orthorhombic Na3Mn2O4 [Fddd] by PBE+U => volume 14.5 Å³/atom
tetragonal Sc2GaN3 [I4/mmm], uniaxial strain ε = -3.6% along [001] by GGA-PBE (remark: without LO-TO splitting) => top optical phonon 700 cm-1
cubic cesium tin iodide [Pm-3m] by r²SCAN => Poisson's ratio (Hill average) 0.286, longitudinal speed of sound in a polycrystal 2.601 km/s, transverse speed of sound in a polycrystal 1.425 km/s, elastic Debye temperature 129.6 K
thortveitite-type cadmium pyroarsenate by GGA-PBEsol => volume 13.9 Å³/atom; vs experiment: volume = 13.55 Å³/atom (293 K, diffraction)
trigonal PbSi5Ge6 [P3m1], uniaxial strain ε = +1% along [0001] by AM05 => volume 23.1 Å³/atom
trigonal Zn6Te5O [P31m] by MACE-MPA-0 (machine-learned potential) => volume 25.7 Å³/atom
spinel cadmium chromite [Fd-3m], (001)-layered antiferromagnetic order by PBE+U => largest spin moment on one atom 2.682 μB
SnSi4C3Ge2 [R3m] by optB88-vdW => computed band gap 0.00 eV
tetragonal Ge2SeTe [P4/mmm], external pressure of 2 GPa by DFT-LDA => lowest optical phonon at the zone centre (negative if imaginary) -102.5 cm⁻¹
monoclinic CoZn3O4 [Pm] by r²SCAN => net moment 0.00 μB/atom
monoclinic PdNi3Si4 [Pm], ε_biax = +2% in the (100) plane by GGA-PBE => density of states within about 0.2 eV of the Fermi level 0.336 states/eV per atom, mean in-plane stress, positive in tension 4.317 GPa
rhombohedral Na2CdSe2O6 [R-3m] by r²SCAN => energy of formation -1.34 eV/atom